ScAu4 (space group I4/m), uniaxial strain ∥ [110]: +0.8% by DFT (r2SCAN) → atomic volume 17.7 Å³/atom
Li2AuAs (space group P63/mmc) by DFT-PBEsol → atomic volume 16.5 Å³/atom
pyrite-type PtBi2 by DFT-PBEsol → atomic volume 25.3 Å³/atom [measured: volume = 25.08 Å³/atom (diffraction)]
Ti6N (space group P-31m) by DFT (r2SCAN) → atomic volume 15.4 Å³/atom
CsGaNH (space group P3m1) by DFT-PBEsol → atomic volume 16.1 Å³/atom
KSbTe2 (space group P4mm) by hybrid DFT (HSE06) → atomic volume 39.5 Å³/atom
Ca2IrPdZn (space group Cm) by hybrid DFT (HSE06) → atomic volume 20.9 Å³/atom
TiZn (space group P4/nmm) by DFT-PBEsol → atomic volume 15.0 Å³/atom